Computed values

formula	space group	case	functional	remark	result	experiment
monoclinic TaSi3C2Ge2	No. 8	Al dopant on a Si site (Al_Si) (site 1 of 3), 1/9 substitution	r²SCAN	-	electronic DOS in a window of about ±0.4 eV centered on the Fermi energy 0.194 states/eV per atom	-
hexagonal ordered Hf0.5Zr0.5(11-20) surface	No. 187	6.3 Å thick film	PBEsol	-	vacuum work function 3.2 eV	-
hexagonal ordered Hf0.25Zr0.75(11-20) surface	No. 187	9.5 Å thick film	PBE	doubtful: it includes the strain energy of another functional's geometry	specific surface energy 1.7 J m-2	-
2H-ScCuO2	P63/mmc	(11-20) surface, 4.8 Å film	PBE	-	ionization energy 4.1 eV	-
MoSeTe	P-3m1	sheet, 3 layers	PBE+D3(BJ)	doubtful	EA 4.4 eV	-
trigonal ordered W0.5Mo0.5Se1.75Te0.25	No. 156	neutral vacancy on the Mo sublattice (V_Mo) (next to 6 Se), 36-atom supercell	PBE+D3(BJ)	doubtful: the moment doesn't fit the electron count, so bands are partly filled on this k-mesh	M_tot per cell 0.716 μ_B; largest single-site spin moment (m_max) 0.085 μ_B	-
monoclinic ZrO2	P21/c	(010) surface, 5.2 Å film	SevenNet-l3i5 (machine-learned potential)	-	specific surface energy 2.0 J m-2	ZrO2 (monoclinic, P21/c): mean surface energy = 2.9 J/m² (surface enthalpy, hydrated surface, averaged over facets, calorimetry on nanoparticles)
sc As	-	-	PBE	-	bulk modulus B_0 78 GPa	As (R-3m): bulk modulus = 41.2 GPa (single crystal, single-crystal X-ray diffraction in helium at room temperature)
Cd3Zn3S4Se2	P3m1	neutral Zn vacancy (next to 1 S and 3 Se), 36-atom cell	PBE	-	average nearest-neighbor outward relaxation at the defect site -0.039 Å; max. displacement of host atoms 0.126 Å	-
orthorhombic Co2NiSi6 (cobalt nickel silicide)	No. 71	(100) facet, 7.6 Å thick film	PET-MAD-S 1.6 (machine-learned potential)	-	specific surface energy 1.7 J m-2	-
tetragonal AgO4I	No. 121	-	PBE0	doubtful	calculated widest band gap in the vicinity of the Fermi level 2.445 eV	AgO4I (I41/a): optical gap = 1.69 eV (powder, direct, UV-vis diffuse reflectance)
orthorhombic TiNbGe4 (titanium niobium germanide)	No. 22	(110) facet, 4.3 Å thick film	PBEsol	-	vacuum work function 4.4 eV	-